{"formula": "CdZnTe2", "sg": "R3m", "case": "(11-20) surface, 9.0 Å film", "xc": "HSE06+D3(BJ)", "conduction band minimum below the vacuum level [eV]": 3.51}
{"formula": "LaAsTe", "sg": "Pnma", "case": "(010) surface, 8.3 Å film", "xc": "HSE06@PBE", "conduction band minimum below the vacuum level [eV]": 3.02}
{"formula": "hexagonal diamond Si", "case": "(11-20) face, d_slab = 7.6 Å, hydrogen termination", "xc": "GGA-PBE", "conduction band minimum below the vacuum level [eV]": 3.24}
{"formula": "hexagonal KMo3Te3", "sg": "P6_3/m, hexagonal", "case": "(0001) face, film thickness 4.6 Å", "xc": "GGA-PBEsol", "conduction band minimum below the vacuum level [eV]": 4.47}
{"formula": "monoclinic Al2AsN", "sg": "Cm, monoclinic", "case": "(010) face, film thickness 7.1 Å", "xc": "r2SCAN meta-GGA", "conduction band minimum below the vacuum level [eV]": 3.69}
{"formula": "WZ AlAs", "case": "(10-10) face, film thickness 10.4 Å", "xc": "r2SCAN meta-GGA", "conduction band minimum below the vacuum level [eV]": 3.74, "experiment": "AlAs (F-43m): electron affinity = 3.5 eV (300 K)"}
{"formula": "rhombohedral BiSbTe3", "sg": "R3m, rhombohedral", "case": "free-standing 2D crystal, number of layers: 2", "xc": "HSE06 hybrid DFT", "remark": "doubtful", "conduction band minimum below the vacuum level [eV]": 4.37}
{"formula": "monoclinic Ge2BiSbTe5", "sg": "Cm, monoclinic", "case": "(010) face, film thickness 12.3 Å", "xc": "GGA-PBE", "conduction band minimum below the vacuum level [eV]": 4.00}
{"formula": "Pb3C2Ge", "sg": "P3m1", "case": "(11-20) surface, 4.0 Å film", "xc": "GGA-PBE", "conduction band minimum below the vacuum level [eV]": 4.14}
{"formula": "tetragonal TaP", "sg": "I4_1md, tetragonal", "case": "(110) face, film thickness 8.3 Å", "xc": "LAK", "conduction band minimum below the vacuum level [eV]": 3.92}
{"formula": "BiSbSTe2", "sg": "R3m", "case": "sheet, 2 layers", "xc": "MS2", "remark": "doubtful", "conduction band minimum below the vacuum level [eV]": 5.49}
{"formula": "orthorhombic HfTiO4", "sg": "P2_12_12, orthorhombic", "case": "(010) face, film thickness 5.1 Å", "xc": "TPSS", "conduction band minimum below the vacuum level [eV]": 3.59}
{"formula": "ZrSnS4", "sg": "P2/m", "case": "sheet, 4 layers", "xc": "HSE06 hybrid DFT", "conduction band minimum below the vacuum level [eV]": 6.22}
{"formula": "C", "case": "substitutional silicon impurity in a sheet, sublattice concentration 1/32", "xc": "MS2", "remark": "doubtful", "conduction band minimum below the vacuum level [eV]": 4.02}
{"formula": "2H-ZnSe", "case": "(10-10) face, film thickness 10.3 Å", "xc": "HSE06@PBE", "conduction band minimum below the vacuum level [eV]": 3.54, "experiment": "ZnSe (cubic, F-43m): electron affinity = 4.09 eV"}
{"formula": "zircon-type ZrSiO4", "case": "(110) face, film thickness 7.0 Å", "xc": "r2SCAN meta-GGA", "conduction band minimum below the vacuum level [eV]": 3.48}
{"formula": "GaP", "case": "(110) face, film thickness 5.8 Å", "xc": "MS2", "conduction band minimum below the vacuum level [eV]": 4.98, "experiment": "electron affinity = 3.74 eV ((110) face, photoemission ionisation energy less the band gap)"}
{"formula": "HgSe", "case": "(110) slab, ~9 Å thick, outermost Se replaced by S", "xc": "GGA-PBEsol", "conduction band minimum below the vacuum level [eV]": 4.97}
{"formula": "Sb2S2BrI", "case": "free-standing 2D crystal", "xc": "GGA-PBE", "conduction band minimum below the vacuum level [eV]": 3.73}
{"formula": "orthorhombic BN", "sg": "Fmm2, orthorhombic", "case": "free-standing 2D crystal, number of layers: 4", "xc": "rev-vdW-DF2", "conduction band minimum below the vacuum level [eV]": 2.22, "experiment": "BN (cubic, F-43m): electron affinity = -0.3 eV"}
{"formula": "trigonal HfZr3S8", "sg": "P-3m1, trigonal", "case": "free-standing 2D crystal, number of layers: 2", "xc": "PBE+D3(BJ)", "conduction band minimum below the vacuum level [eV]": 5.36}
{"formula": "GaAl4As5", "sg": "Imm2", "case": "(100) surface, 8.1 Å film", "xc": "RPBE", "conduction band minimum below the vacuum level [eV]": 3.84}
{"formula": "orthorhombic Bi2Se3", "sg": "Pnma", "case": "sheet, 1 layer", "xc": "r2SCAN+D4", "conduction band minimum below the vacuum level [eV]": 4.31}
{"formula": "W2Te3S", "case": "free-standing 2D crystal", "xc": "GGA-PBEsol", "remark": "doubtful", "conduction band minimum below the vacuum level [eV]": 3.43}